Simulation summary

* tetragonal Ga2CoMn3W2 [I4mm]: DFT (r2SCAN) density of states within about 0.4 eV of the Fermi level 0.464 states/eV per atom, shear modulus (Hill average) 125.9 GPa, Young's modulus (Hill average) 322.4 GPa, highest zone-centre vibration of the computed cell 324.9 cm⁻¹, Poisson's ratio (Hill average) 0.281, longitudinal speed of sound in a polycrystal 5.848 km/s
* tetragonal In2ZnGeN4 [I-42m]: hybrid DFT (HSE06) (remark: without LO-TO splitting) highest zone-center phonon 717 cm⁻¹
* trigonal AlGa2N2P [P3m1]: DFT (r2SCAN) lowest optical phonon at the zone centre (negative if imaginary) 95.52 cm⁻¹
* hexagonal SrO [P63/mmc], started as P63/mmc: DFT (LDA) (remark: without LO-TO splitting) highest zone-center phonon 337 cm⁻¹; vs lab value: SrO (Fm-3m): highest zone-centre phonon 224.2 cm⁻¹ (TO mode)
* trigonal GaGeO3 [P-31m], -2.4% uniaxial strain along [11-20]: DFT-PBEsol computed smallest direct gap 2.488 eV
* orthorhombic tridymite (SiO2) [C2221], at 3 GPa: MACE-MPA-0 (machine-learned potential) volume 14.0 Å³ per atom; vs lab value: SiO2 (C2221) at ambient pressure: volume 15.08 Å³/atom (diffraction)
* tetragonal AlInMgSe4 [I-4], +0.5% biaxial strain in the (110) plane: DFT-PBEsol static dielectric constant 9.2
* Ba2TaNbO6 [Fm-3m]: DFT-PBEsol formation energy -3.03 eV per atom
* BaPd2P2 [I4/mmm]: hybrid DFT (HSE06) (remark: doubtful: it includes the strain energy of another functional's geometry) formation energy -0.84 eV per atom
* trigonal Mg3HgSTe3 [P3m1]: DFT-PBEsol formation energy -0.75 eV per atom
* β-TeO3, +0.8% biaxial strain in the (10-10) plane: PET-MAD-S 1.6 (machine-learned potential) energy relative to the unstrained cell 1.350 meV/atom, mean in-plane stress, positive in tension 2.313 GPa
* Cu4SnP10 [R3m]: DFT (LDA) (remark: doubtful: it includes the strain energy of another functional's geometry) formation energy -0.14 eV per atom
* orthorhombic IrNiRu2Sr2As4 [C222]: rev-vdW-DF2 volume 19.9 Å³ per atom
* trigonal TiZrHf2N4 [P3m1]: DFT (r2SCAN) volume 11.2 Å³ per atom
* triclinic In2AlYF8 [P-1]: DFT-PBEsol mean electronic relative permittivity 3.173, long-wavelength refractive index (mean over directions) 1.781
* tetragonal Cd2Na2F4BrCl [I4mm]: HSE06+BSE refractive index at 589 nm with excitons 1.766